Calculations on TiPdGe (space group F-43m) with r²SCAN yield a calculated lowest direct band-gap energy E_dir of 1.598 eV. Calculations on CoPt2Ni (space group P2/m) ((001)-plane biaxial strain: +2.4%) with SevenNet-l3i5 (machine-learned potential) yield a volume per atom of 13.9 Å³ per atom. Calculations on ZnHfO3 (space group R3c) with GGA-PBEsol (remark: doubtful) yield a static k value of 30.0. With r²SCAN, we obtain for In3PAs2 (space group Cmc2_1) (remark: without LO-TO splitting) a highest phonon wavenumber at q = 0 (without LO–TO splitting) of 318 cm⁻¹. Calculations on Bi2O2Se (space group I4/mmm) with r²SCAN yield a highest Gamma-point phonon wavenumber of the calculated cell of 513.9 cm⁻¹. Calculations on Ag2BiGaSe4 (space group I-4) with HSE yield a ρ of 5.882 g/cm³, an average nearest-neighbour interatomic distance of 2.542 Å, a unit cell dimension a of 6.152 Å, a c of 12.09 Å and an average nearest-neighbor distance at the 4-coordinate Bi site of 2.825 Å. With GGA-PBEsol, we obtain for ordered In0.5Al0.5Sb (space group P3m1) ((0001)-plane biaxial strain: -1.5%) (remark: without LO-TO splitting) a highest phonon wavenumber at q = 0 (without LO–TO splitting) of 310 cm⁻¹. Calculations on LuCuGa (space group P6_3/mmc) with HSE12s+SOC yield a volume per atom of 18.7 Å³ per atom. Calculations on CsMg4PAs2 (space group P4/mmm) (under 4.5 GPa) with GGA-PBEsol (remark: without LO-TO splitting) yield a highest phonon wavenumber at q = 0 (without LO–TO splitting) of 339 cm⁻¹. In experiments on unstrained SrO (NaCl type, Fm-3m), the smallest direct gap is 5.79 eV (single crystal, 2 K, direct gap at X point). Calculations on B1 SrO ((001)-plane biaxial strain: -0.8%) with HSE yield a calculated lowest direct band-gap energy E_dir of 4.838 eV. Calculations on Al2BPAs2 (space group P3m1) (+0.5% biaxial strain in the (0001) plane) with r²SCAN yield a volume per atom of 19.3 Å³ per atom. Calculations on Au2AgNiIn2 (space group C2) (+3% biaxial strain in the (010) plane) with PET-OMat-S (machine-learned potential) yield a lowest q = 0 optical phonon frequency ν_opt (minus sign if imaginary) of 31.60 cm⁻¹. With r²SCAN, we obtain for TaNiAl (space group Imma) (on the lattice of TaAgAl) an average nearest-neighbour interatomic distance of 2.710 Å and an average nearest-neighbor distance at the 6-coordinate Ni site of 2.581 Å. Calculations on AlTaO4 (space group F-43m) (using the GaTaO4 cell parameters) with OFR2 yield a calculated lowest direct band-gap energy E_dir of 4.892 eV. Calculations on Pb6CdSTe6 (space group R3m) with GGA-PBEsol yield a C13 of 37.99 GPa, a C33 of 66.42 GPa, a C44 of 29.19 GPa, an isotropic Poisson ratio (VRH) of 0.306, an aggregate compressional wave velocity VP of 3.063 km s⁻¹ and a polycrystalline transverse sound velocity of 1.619 km s⁻¹. Measurements on Sn3PO4F3 (R3) find a volume of 17.34 Å³/atom (diffraction). With GGA-PBEsol, we obtain for Sn3PO4F3 (space group R3) a volume per atom of 17.1 Å³ per atom. With MACE-MPA-0 (machine-learned potential), we obtain for Cs2TlTaSe4 (space group I-42m) a volume per atom of 38.0 Å³ per atom. Calculations on W4Cu (space group I4/m) with EAM (force field) yield a polycrystalline shear modulus in the Voigt-Reuss-Hill approximation of 123.3 GPa, a polycrystalline Young's modulus (Hill) of 313.7 GPa, a C11 of 384.4 GPa, a C12 of 141.6 GPa, a C13 of 152.1 GPa and a C33 of 403.0 GPa. With HISS, we obtain for α-KrF2 (under 2 GPa) a calculated VBM–CBM gap of 6.18 eV. With GGA-PBEsol, we obtain for Sr2Rh3Zn (space group R-3m) a density of states N(E) averaged over approximately EF ± 0.4 eV of 0.899 states/eV per atom. With SCAN+rVV10, we obtain for ordered Mo0.5W1.5Ta (space group P-3m1) an E_f of -0.13 eV atom⁻¹. In experiments on unstrained CuCrO2 (R-3m), the ordered moment is 2.8 μB (single crystal, for Cr, 5 K, neutron diffraction). With HSE, we obtain for CuCrO2 (space group Cmcm) (+3% uniaxial strain along [100]) a max. atomic spin moment ms of 2.855 μB. With r²SCAN, we obtain for Cd2Sn2AsP3 (space group C2) an electron effective mass m* of 0.05 mₑ. Calculations on In2Al2PSb3 (space group R3m) (-2% biaxial strain in the (0001) plane) with HSE yield a calculated VBM–CBM gap of 0.00 eV.